Computed values

Formula & Space group & System & lab value & Method & Remark & Atomic volume [Å³/atom] \\
\hline
D019 Ti$_3$Sn & P6$_3$/mmc, no. 194 & at 12 GPa & - & DFT-LDA & - & 15.6 \\
AlNi & P3m1, no. 156 & - & AlNi (Pm-3m): volume = 11.96 Å³/atom (diffraction) & PET-OMat-S (machine-learned potential) & - & 12.8 \\
MnCu$_3$N & P4/mmm, no. 123 & - & - & SevenNet-l3i5 (machine-learned potential) & not the ground state & 11.4 \\
In$_5$Ga$_3$N$_8$ & P$\bar{4}$, no. 81 & -0.5% biaxial strain in the (001) plane & - & GFN1-xTB (tight binding) & - & 15.3 \\
Mn$_2$HfSnO$_6$ & R3, no. 146 & - & - & GGA-PBE & - & 12.1 \\
MoCo$_2$B$_4$ & Immm, no. 71 & -3% uniaxial strain along [001] & unstrained MoCo2B4 (Immm): volume = 8.34 Å³/atom (diffraction) & r²SCAN & - & 8.0 \\
cubic InN & - & - & InN (P63mc): volume = 15.39 Å³/atom (diffraction) & GFN1-xTB (tight binding) & - & 17.4 \\
Te & Pm-3m & - & Te (P3121): volume = 33.99 Å³/atom (diffraction) & GGA-PBEsol & - & 31.3 \\
InCu$_7$O$_4$ & P2/m, no. 10 & - & - & GGA-PBEsol & - & 13.8 \\
Mo$_2$Ag$_2$Cu & I4mm, no. 107 & - & - & GGA-PBE & - & 15.6 \\
Pt$_2$SiGe & Pmc2$_1$, no. 26 & +0.75% uniaxial strain along [100] & - & GGA-PBE & - & 16.2 \\
Ca3ZnF8 & Cmmm & - & - & GGA-PBEsol & - & 14.6 \\
Ag4Bi & Ccce & at 0.5 GPa & - & PET-MAD-S 1.6 (machine-learned potential) & - & 21.3 \\
In$_3$N$_2$As & Imm2, no. 44 & +2% biaxial strain in the (001) plane & - & SevenNet-l3i5 (machine-learned potential) & - & 19.9 \\
InGaAlP$_3$ & Cm, no. 8 & +0.75% biaxial strain in the (100) plane & - & GFN1-xTB (tight binding) & - & 23.3 \\
NaAuF$_4$ & I4/mcm, no. 140 & - & volume = 13.90 Å³/atom (diffraction) & PBE+D3(BJ) & - & 14.5 \\
SrCaAsBr & P4/mmm, no. 123 & - & - & GGA-PBE & - & 30.1 \\
MgCdZn$_2$O$_4$ & Pm, no. 6 & +1.2% uniaxial strain along [010] & - & GGA-PBE & - & 13.5 \\
FeTaS$_4$ & Cmmm, no. 65 & +1% biaxial strain in the (001) plane & - & SevenNet-l3i5 (machine-learned potential) & - & 17.7 \\
CaTi$_2$Pb$_2$ & P4/nmm, no. 129 & - & - & GGA-PBEsol & - & 25.2 \\
InGaO$_3$ & P6$_3$/mmc, no. 194 & +0.8% biaxial strain in the (0001) plane & unstrained InGaO3 (P63/mmc): volume = 11.42 Å³/atom (diffraction) & r²SCAN & - & 11.6 \\
GaBP$_2$ & P$\bar{4}$m2, no. 115 & - & - & AM05 & - & 15.7 \\
YFeNi$_4$Se$_8$ & F$\bar{4}$3m, no. 216 & at 4.5 GPa & - & GGA-PBE & - & 19.6 \\
MgZn$_3$O$_4$ & P3m1, no. 156 & +1.2% biaxial strain in the (0001) plane & - & rigid-ion Morse (force field) & - & 11.8 \\
Pd$_2$Ge & P6$_3$/mmc, no. 194 & - & - & MACE-MPA-0 (machine-learned potential) & - & 15.4 \\
IrPtCo$_2$Cu$_2$ & P3m1, no. 156 & +1.5% uniaxial strain along [0001] & - & GGA-PBEsol & - & 12.6 \\
Ta$_2$W$_2$SSe$_7$ & P3m1, no. 156 & - & - & PBE+D3(BJ) & - & 20.3 \\
ZnO & P4/mmm, no. 123 & -2% biaxial strain in the (001) plane & unstrained ZnO (P63mc): volume = 11.90 Å³/atom (293 K, diffraction) & rev-vdW-DF2 & doubtful & 13.8 \\
L12 TiPt$_3$ & - & -2.4% biaxial strain in the (001) plane & unstrained TiPt3 (Pm-3m): volume = 14.80 Å³/atom (diffraction) & r²SCAN & - & 14.8 \\
Ge5Si & P3m1 & +1.5% biaxial strain in the (11-20) plane & - & GFN1-xTB (tight binding) & - & 24.4 \\
CoAl & P$\bar{6}$m2, no. 187 & - & - & GGA-PBE & - & 12.3 \\
HfNbP2 & P-6m2 & -0.75% uniaxial strain along [1-100] & - & GGA-PBEsol & - & 16.6 \\